{"compound": "rutile-type FeF2", "system": "on the lattice of CoF2", "method": "DFT (PBE)", "largest atomic spin magnetic moment [μB]": 3.582, "measured": "unstrained FeF2 (P42/mnm): ordered moment = 4 μB (for Fe, 23 K)"}
{"compound": "TaNS", "space_group": "P2_1/c", "method": "DFT-LDA", "minimum optical phonon frequency ω_min at the Γ point (imaginary modes negative) [cm⁻¹]": 124.1}
{"compound": "ordered Sn0.25Si0.75", "space_group": "C2", "method": "MACE-MPA-0 (machine-learned potential)", "ΔHf [eV/atom]": 0.2}
{"compound": "SnCu3CdSiO8", "space_group": "R3m", "system": "-2% biaxial strain in the (0001) plane", "method": "DFT (PBEsol)", "net magnetization [μB/atom]": 0.2}
{"compound": "NiFeB2", "space_group": "Amm2", "method": "PET-OMat-S (machine-learned potential)", "volume [A^3/atom]": 8}
{"compound": "Cu3Al", "space_group": "P4/mmm", "method": "PET-OMat-S (machine-learned potential)", "volume [A^3/atom]": 12}
{"compound": "GaIn2NSb2", "space_group": "P3m1", "method": "DFT (PBE)", "remark": "without LO-TO splitting", "top zone-centre optical mode [cm⁻¹]": 474}
{"compound": "FeIr", "space_group": "R-3m", "system": "+3% biaxial strain in the (0001) plane", "method": "DFT (r2SCAN)", "net magnetization [μB/atom]": 0.0}
{"compound": "SiO2", "space_group": "C2/c", "system": "-1.6% uniaxial strain along [001]", "method": "DFT (PBEsol)", "remark": "doubtful", "reciprocal of the direction-averaged inverse hole effective mass [m0]": 2.711}
{"compound": "Ca3AsSb", "space_group": "Pm-3m", "method": "AM05", "theoretical electronic band gap [eV]": 0.4}
{"compound": "ordered ZnGa0.5Al1.5O4", "space_group": "Cm", "system": "-0.75% biaxial strain in the (001) plane", "method": "DFT (PBE)", "maximum distance from Al to its first-shell neighbors [Å]": 2.073, "lattice strain Δd/d0 of the (001) planes [%]": 0.853}
{"compound": "Cd2SSe", "space_group": "P-4m2", "system": "-3% biaxial strain in the (001) plane", "method": "vdW-DF-cx", "remark": "without LO-TO splitting", "top zone-centre optical mode [cm⁻¹]": 263}
{"compound": "PtCuCo", "space_group": "P6_3/mmc", "system": "on the lattice of CoCuIn", "method": "DFT (PBEsol)", "theoretical electronic band gap [eV]": 0.0}
{"compound": "cubic SrTiO3", "space_group": "Pm-3m", "system": "at 2 GPa", "method": "PBE0", "theoretical electronic band gap [eV]": 4.1, "measured": "SrTiO3 (cubic perovskite, Pm-3m) at ambient pressure: band gap = 3.2 eV"}
{"compound": "ordered Cd0.5Zn0.5S0.5Se0.5", "space_group": "P3m1", "method": "vdW-DF2", "volume [A^3/atom]": 27}
{"compound": "SnTi2N2O", "space_group": "I4mm", "method": "DFT (PBE)", "volume [A^3/atom]": 13}
{"compound": "melilite-type V2ZnNa2O7", "method": "PBE+U", "lattice constant a [Å]": 8.408, "unit-cell parameter c [Å]": 5.209, "measured": "a = 8.271 Å (X-ray and neutron powder diffraction)"}
{"compound": "Si2GeO6", "space_group": "C222", "system": "+1% biaxial strain in the (100) plane", "method": "DFT (PBEsol)", "theoretical electronic band gap [eV]": 4.5}
{"compound": "Zn2NBr", "system": "two-dimensional crystal, -2% biaxial strain in its plane", "method": "DFT (PBE)", "remark": "doubtful", "E_vac − E_CBM [eV]": 3.5}
{"compound": "Al3CrO6", "space_group": "R3", "method": "hybrid DFT (HSE06)", "theoretical electronic band gap [eV]": 5.4}
{"compound": "PtIr3Si4", "space_group": "P4mm", "method": "PET-OMat-S (machine-learned potential)", "volume [A^3/atom]": 14}
{"compound": "WNbC2", "space_group": "R-3m", "method": "DFT (PBE)", "volume [A^3/atom]": 11}
{"compound": "Sb2SSeI2", "system": "two-dimensional crystal, +1.5% biaxial strain in its plane", "method": "r2SCAN+D3(BJ)", "E_vac − E_CBM [eV]": 4.4}
{"compound": "antiperovskite Rh3ErC", "method": "SevenNet-l3i5 (machine-learned potential)", "remark": "without LO-TO splitting", "top zone-centre optical mode [cm⁻¹]": 317}